r²SCAN gives fluorite-type AuIn2 (under biaxial strain of +0.5% in the (110) plane) a volume of 23.8 Å³ per atom. In experiments on unstrained AuIn2 (Fm-3m), the volume is 22.91 Å³/atom (diffraction).
HISS predicts that ordered In0.75Al0.25As (R3m) (same cell size and shape as In3AlP4) has a calculated VBM–CBM gap of 1.90 eV.
PET-MAD-S 1.6 (machine-learned potential) predicts that Sc3Si2Zn4 (P-62m) (remark: without LO-TO splitting) has a highest-frequency Γ mode without LO–TO splitting of 332 cm^-1.
GGA-PBEsol gives ordered MgSe0.5Te0.5 (P4/mmm) (under +1.12% shear between [100] and [001]) a softest optical mode frequency at q = 0 (negative if unstable) of 37.98 cm^-1.
GGA-PBEsol predicts that AlInN3Sc (P-3m1) (remark: doubtful) has a phonon thermal conductivity along the c-axis at 300 K of 6.178 W/m·K.
GGA-PBEsol predicts that OSb2Sr4 (I4mm) (under biaxial strain of -1.2% in the (001) plane) has a strain energy of 2.553 meV/atom and an average in-plane normal stress (+ tensile, − compressive) of -1.171 GPa.
r²SCAN gives ScNiRh2B2 (Cccm) an E_form of -0.64 eV/atom.
MACE-MPA-0 (machine-learned potential) predicts that AgGdO (P4/nmm) has a softest optical mode frequency at q = 0 (negative if unstable) of 53.15 cm^-1.
HSE12s+SOC gives cubic perovskite BaMoO3 (-1% strain applied along the [111] axis) a calculated VBM–CBM gap of 0.00 eV.
DFT-LDA predicts that W2IrPt (P4/mmm) has a volume of 14.6 Å³ per atom.
GGA-PBEsol gives ordered Na2Se0.5S0.5 (P4/mmm) a highest zone-center phonon frequency of the computed cell of 241.5 cm^-1 and an energy of mixing ΔE_mix (reference states: Na2Se and Na2S, both in space group Fm-3m) of 4.130 meV/atom.
GGA-PBEsol gives Hf2ZrTiO8 (Cmm2) (+2.4% biaxial strain in the (001) plane) a strain energy of 14.93 meV/atom and an average in-plane normal stress (+ tensile, − compressive) of 8.021 GPa.